Simulation summary

Crystal  Space group  experimental value  Functional  Remark  Calculated VBM–CBM gap [eV]
NpSn3  Pm-3m  band gap 0 eV (a metal, no gap)  DFT-r2SCAN  -  0.00
Ce4B2C3N  Amm2  -  r²SCAN+rVV10  -  0.00
ordered AlAs0.75P0.25  P3m1  -  DFT-r2SCAN  -  2.05
LiBiO3  C2/m  LiBiO3 (Pccn): optical gap 1.8 eV (diffuse reflectance)  DFT-r2SCAN  -  1.53
ordered Na0.25Li0.75H  Cmmm  -  DFT-HSE06  -  4.55
AcIr2As  P6222  -  DFT-r2SCAN  -  0.00
WTeSe  P-3m1  -  DFT-HSE06  -  1.14
TlBrCl  I41  -  DFT-HSE06  -  2.61
MoO3  R3c  MoO3 (Pnma): optical gap 3.05 eV  r²SCAN+rVV10  -  2.88
wolframite-type MgMoO4  P2/c  MgMoO4 (C2/m): optical gap 4.97 eV (the energy at which the edge's Urbach tails converge, from 100 to 500 K, by optical absorption, on a single crystal)  DFT-HSE06  -  3.95
CdZrMo2S6  P63/m  -  DFT-r2SCAN  -  0.14
KAs4O6Cl  P6/mmm  -  HSE06+D3  -  4.70
TlTcO4  I41/a  -  DFT-HSE06  -  3.16
half-Heusler LiMgBi  -  band gap 0.4 eV (antifluorite type)  DFT-HSE06  -  0.71
ZnNiSb2F16  P-1  -  DFT-HSE06  -  2.30
CsGaS2-mC16  C2/c  -  DFT-HSE06  -  4.42
CsPa2As3  P-3m1  -  DFT-PBE  -  0.00
Er2(C2O4)(HPO3)2·4H2O  P-1  -  DFT-HSE06  4f levels left out  5.62
LaAuAs2  Pnma  -  DFT-HSE06  -  0.00
CeNiGe  Pnma  -  DFT-r2SCAN  -  0.00
Pb2HgF6  Immm  -  DFT-HSE06  -  4.17
B3 ZnO  -  band gap 3.27 eV (zinc blende)  DFT-HSE06  -  2.38
CaBeF4  Cmcm  -  DFT-r2SCAN  -  8.71
SbB3O6  C2  -  DD-r²SCANH with spin-orbit coupling  -  6.75